Calculated properties

## rhombohedral barium titanium oxide, under 4 GPa pressure
PBEsol results
V/N: 12.3 Å³/atom
experiment: BaTiO3 (R3m) at ambient pressure: volume 12.84 Å³/atom (diffraction)

## ZnRhNiTa (I-4m2), in the unit cell of TaIrRhZn
PBEsol results
mean density of states in a window of roughly ±0.2 eV centred on EF: 0.812 states/eV per atom
average Fermi velocity: 1.974 10⁵ m/s
maximum local spin moment: 0.000 Bohr magnetons
intraband plasma energy for polarisation parallel to the c axis: 2.839 eV
product of resistivity and electron mean free path along the c direction: 18.76 10⁻¹⁶ Ω m²

## AlIn3As2Sb2 (Cmm2), uniaxially strained by +1% along [010]
SevenNet-l3i5 (machine-learned potential) results
remark: without LO-TO splitting
highest phonon wavenumber at q = 0 (without LO–TO splitting): 309 1/cm

## Cd4SSe3 (Pm), -0.8% biaxial strain in the (001) plane
HSE06 results
a-axis lattice constant: 6.954 Å
b-axis length: 4.266 Å
unit-cell edge length c: 7.517 Å
density: 5.351 g cm⁻³
average nearest-neighbor distance: 2.599 Å
distance from sulfur to the closest atom in its first coordination shell: 2.550 Å

## InPt2CdBa (F222)
HSE06 results
mean density of states in a window of roughly ±0.2 eV centred on EF: 0.396 states/eV per atom

## La2Si3 (Imm2)
r2SCAN results
remark: doubtful
bulk resistivity × MFP, directional mean: 53.85 10⁻¹⁶ Ω m²

## alpha-cristobalite germanium oxide (P41212), (110)-plane biaxial strain: +2%
LDA results
V/N: 14.1 Å³/atom
experiment: unstrained GeO2 (P42/mnm): volume 9.26 Å³/atom (diffraction)

## germanium(II) oxide (GeO) (Pmn21)
r²SCANh results
theoretical bandgap energy: 2.08 eV

## Ga6Ba (P4/mmm)
BLYP results
remark: doubtful: it includes the strain energy of another functional's geometry
heat of formation: -0.24 eV per atom

## Hg3ZnSeTe3 (R3m)
r²SCAN+SOC results
remark: doubtful: the gap is so narrow that the bands may be crossed or inverted
theoretical direct band gap: 0.033 eV

## V2Rb2Br5Cl (Amm2)
HISS results
remark: not the ground state
V/N: 31.1 Å³/atom

## GaMg3La4 (R-3m), under 2 GPa pressure
r2SCAN results
mean density of states in a window of roughly ±0.2 eV centred on EF: 0.975 states/eV per atom

## WTaGe2Si2 (C2/m)
PET-MAD-S 1.6 (machine-learned potential) results
shear modulus (VRH average): 141.2 GPa
E_VRH: 329.9 GPa
Hill-averaged Poisson ratio: 0.169
longitudinal wave speed cL in a polycrystal: 5.759 km/s
polycrystalline shear wave velocity: 3.636 km/s
θD from the mean sound velocity: 486.5 K

## TlK2RbBr4 (P2/m)
PBEsol results
remark: doubtful
hole effective mass (harmonic mean over directions): 1.608 m_e

## Cd2Pb2S3Se (R-3m)
LDA results
shear modulus (VRH average): 32.66 GPa
E_VRH: 85.37 GPa
single-crystal elastic constant C11: 113.6 GPa
single-crystal elastic constant C12: 51.80 GPa
single-crystal elastic constant C13: 56.38 GPa

## IrLiSe2 (P-3m1)
GAM results
frequency of the lowest Γ-point optical mode (negative values denote imaginary frequencies): 137.5 1/cm